DFT results

DFT-PBE gives CsVBr₃ in P6₃/mmc (biaxially strained by +1.5% in the (101̄0) plane) (remark: not the ground state) a maximum spin magnetic moment on a single atom of 3.164 μB. Experimentally, unstrained CsVBr3 (CsNiCl3 type, P63/mmc) has an ordered moment of 1.87 μB (for V, neutron diffraction).

DFT-PBEsol gives Na₄Mn₄PAs₃ in Pmm2 (opposite spins on successive (100) layers) a maximum spin magnetic moment on a single atom of 3.164 μB and an energy referenced to the solution from a ferromagnetic initial guess of -159.2 meV per Mn atom.

DFT-PBE predicts that SrBiFeMnO6 in R3 (-4.5% uniaxial strain along [0001]) has a maximum spin magnetic moment on a single atom of 3.813 μB, an elastic strain energy of 15.09 meV/atom and an axial stress under uniaxial loading (tensile positive) of -8.800 GPa.

DFT-PBE gives Cr5Cu4Ge4 in I4/m a maximum spin magnetic moment on a single atom of 2.540 μB.

DFT-PBEsol predicts that CrAsO₄ in Cmcm (remark: not the ground state) has a maximum spin magnetic moment on a single atom of 2.765 μB.

revTPSS predicts that a 2D sheet of Zn₃CoBr₈ has a maximum spin magnetic moment on a single atom of 2.514 μB.

PBE+U gives Cs₂Ni₄O₇ in P3̄1m a maximum spin magnetic moment on a single atom of 1.990 μB.

AM05 predicts that γ-Ni₂SiO₄ (biaxially strained by +1.2% in the (111) plane) has a maximum spin magnetic moment on a single atom of 1.548 μB. Measurements on unstrained Ni2SiO4 (Pnma) find an ordered moment of 2.03 μB (for Ni, 2 K, neutron powder diffraction).

DFT-PBE predicts that Cr₅B₄C₂ in Cmmm has a maximum spin magnetic moment on a single atom of 1.550 μB.

PBE+rVV10L gives λ-MnO₂ a maximum spin magnetic moment on a single atom of 2.828 μB. Experimentally, MnO2 (rutile, P42/mnm) has an ordered moment of 2.34 μB (for Mn, neutron scattering).

DFT-r2SCAN predicts that LuMn3Fe4O12 in Immm has a maximum spin magnetic moment on a single atom of 4.060 μB.

DFT-PBEsol gives Bi₂RuAlO₆ in Fm3̄m (remark: doubtful) a maximum spin magnetic moment on a single atom of 0.417 μB.

DFT-PBEsol gives H12CrP4Cl2I in C2/m a maximum spin magnetic moment on a single atom of 2.648 μB.

DFT-PBE predicts that Lu₄Co₇Sn₆ in Im3̄m has a maximum spin magnetic moment on a single atom of 0.000 μB.

PW91 gives a sheet of H2MnO2 (+1% biaxial strain in its plane) a maximum spin magnetic moment on a single atom of 4.620 μB, an elastic strain energy of 0.865 meV/atom and a mean in-plane stress (σxx + σyy)/2 (negative in compression) of 0.721 N/m.

vdW-DF-cx gives MgV₂O₄ in I4₁/amd (biaxially strained by +1% in the (001) plane) (remark: doubtful: differences from other cells or methods may come from unequal k-meshes, smearings or other settings) a maximum spin magnetic moment on a single atom of 1.490 μB. As measured, unstrained MgV2O4 (I41/amd) has an ordered moment of 0.7 μB (for V, neutron diffraction).

DFT-PBEsol gives MnB2ZrO6 in R-3 a maximum spin magnetic moment on a single atom of 4.400 μB.

DFT-PBEsol gives MnFeAs in P-62m a maximum spin magnetic moment on a single atom of 3.110 μB. Experimentally, MnFeAs (tetragonal, P4/nmm) has an ordered moment of 3.6 μB (for Mn, 290 K).

PBE+U gives Ir3NiO6 in Cmmm a maximum spin magnetic moment on a single atom of 1.780 μB.

DFT-PBEsol predicts that Os₄AlGaO₈ in F4̄3m has a maximum spin magnetic moment on a single atom of 0.611 μB.

PBE+U gives NaCoFeF₆ in P4₂nm a maximum spin magnetic moment on a single atom of 4.420 μB.

PBE+U predicts that CoZnSnO₄ in Imma has a maximum spin magnetic moment on a single atom of 2.710 μB.

DFT (LDA) gives NaLiFe2F6 in Amm2 (+2% uniaxial strain along [001], other dimensions held) a maximum spin magnetic moment on a single atom of 3.641 μB.

PBE+U gives K2Na4Ni2O5 in P42/mnm a maximum spin magnetic moment on a single atom of 1.580 μB.

PBE+U predicts that EuLaB12 in P4/mmm has a maximum spin magnetic moment on a single atom of 6.690 μB.

DFT-PBE predicts that Li₆Fe₂Zn₅ in I4̄3m has a maximum spin magnetic moment on a single atom of 2.350 μB.

DFT-r2SCAN predicts that EuPbS₂ in R3̄m (biaxially strained by -3% in the (0001) plane) has a maximum spin magnetic moment on a single atom of 6.526 μB.

DFT-PBE gives Cr₂NiB₂ in Cmcm a maximum spin magnetic moment on a single atom of 0.090 μB.

DFT-PBEsol gives L12 CuNi₃ a maximum spin magnetic moment on a single atom of 0.487 μB.

DFT-r2SCAN predicts that CoAl₂O₄ spinel (remark: not the ground state) has a maximum spin magnetic moment on a single atom of 2.442 μB. As measured, CoAl2O4 (Fd-3m) has an ordered moment of 2.4 μB (spinel, powder, for Co, 1.6 K, zero-field 59Co NMR with measured hyperfine coupling).

DFT-PBE predicts that Sr₂NiTeO₆ in I4/m (remark: not the ground state) has a maximum spin magnetic moment on a single atom of 1.551 μB.

DFT-r2SCAN gives MnSO₃F in P2₁/c a maximum spin magnetic moment on a single atom of 4.410 μB.